DFT results

Calculations on the neutral $\mathrm{V_{O}}$ defect (5-fold site) in orthorhombic strontium titanium trioxide [Amm2, #38] (cell size N$_{atoms}$ = 30) with DFT-PBE yield a mean outward displacement of first-shell atoms from the defect site of 0.048 Å and a maximum atomic displacement in the host lattice of 0.253 Å.
Calculations on a sheet of GeBiSbTe4 [R3m] (1 layer) with rev-vdW-DF2 yield a theoretical VBM–CBM gap of 0.33 eV. Measurements on bulk GeBiSbTe4 (trigonal, R-3m) find a band gap of 0.2 eV.
Calculations on the (110) surface of TaNbC2 [P4/mmm] (8.9 Å film) with PET-OMAD-S (machine-learned potential) yield a surface energy of 1.54 J m⁻².
Calculations on the orthorhombic InGa$_{2}$Sb$_{3}$(100) surface [Imm2, #44] (6.6 Å thick film) with DFT-PBEsol yield a WF of 4.60 eV.
Calculations on orthorhombic Al$_{3}$As$_{2}$P [Cmc2$_{1}$, #36] with DFT-PBE yield a mass density of 3.199 g/cm3, a nearest-neighbor distance averaged over all atoms of 2.419 Å, an a of 11.98 Å, a b of 6.916 Å, a c lattice constant of 6.559 Å and a mean interatomic distance between phosphorus and its 4 nearest neighbouring atoms of 2.394 Å.
Calculations on the rutile titanium(IV) oxide(101) surface (9.9 Å thick film) with AM05 yield an electron affinity χ of 4.43 eV. As measured, TiO2 (rutile, P42/mnm) has an electron affinity of 3.9 eV (approximate).
Calculations on Mg2Si [Fm-3m] with MACE-MPA-0 (machine-learned potential) yield an enthalpy of formation of -0.11 eV atom⁻¹. In experiments on it, the formation enthalpy is -67 kJ/mol.
Calculations on monoclinic In$_{3}$Al$_{2}$GaP$_{3}$As$_{3}$ [Cm, #8] with DFT-PBEsol yield a volume of 24.0 Å^3/atom.
Calculations on the neutral $\mathrm{P_{i}}$ defect in zinc-blende indium monophosphide (cell size N$_{atoms}$ = 32) with DFT-PBE yield a maximum atomic displacement in the host lattice of 0.889 Å.
Calculations on C11b Hf$_{2}$Cu with DFT (LDA) yield a volume of 17.5 Å^3/atom. In experiments on Hf2Cu (I4/mmm), the volume is 18.64 Å³/atom (diffraction).
With PBE0@PBE, we obtain for Sn substituting for Sb in ZnSb2O4 [P42/mbc] (1 in 8) a theoretical HOMO-LUMO gap of 1.645 eV and a maximum site-projected spin moment of 0.201 μB.
With DFT-PBEsol, we obtain for the chalcostibite copper antimony disulphide(100) surface (6.0 Å thick film) a theoretical minimum vertical band gap of 0.330 eV. As measured, bulk CuSbS2 (Pnma) has a smallest direct gap of 1.6 eV (300 K, optical absorption).